First-principles data

When RbMn₇Ge₂ in Cmcm, no. 63 is calculated with r2SCAN (remark: the magnetic order is undecided), the largest atomic magnetic moment is 3.84 Bohr magnetons, the Js is 0.00 T and the absolute spin polarisation at the Fermi level is 0.00 %.
We ran r2SCAN on the (100) face of cubic SrVO₃ in Pm-3m, no. 221 and found that its surface formation energy is 1.23 J m-2.
We ran HSE06 with spin-orbit coupling on In₇AsP₆ in R3, no. 146 and found that its minimum direct gap minus fundamental gap from HSE06 with spin-orbit coupling is 0.00 eV and its decrease in the HSE06 bandgap on including SOC is 0.05 eV.
We ran a hybrid's calculation of manganese's light (HSE06 ΔSCF on r²SCAN+U's structure, scaled to measurement) on CsTlMgSnO₄ in R3, no. 146 and found that its Eem(Mn²⁺) is 2.31 eV.
When ditantalum pentoxide in P6/mmm, no. 191 is calculated with HSE06, the formation energy is -2.85 eV atom⁻¹. As measured, Ta2O5 (phase not stated) has a formation enthalpy of -2100 kJ/mol (298 K).
We ran r²SCAN+rVV10 on GeTa₄S₈ in P6₃/mmc, no. 194 and found that its net magnetization is 0.00 μB/atom.
We ran r2SCAN on Sc₂Zr₃C₃O₃ in P2₁/m, no. 11 and found that its formation energy is -2.15 eV atom⁻¹.
When K₂CuV₂O₈ in P2₁, no. 4 is calculated with r²SCANh (remark: the magnetic order is undecided), the net magnetization is 0.08 μB/atom.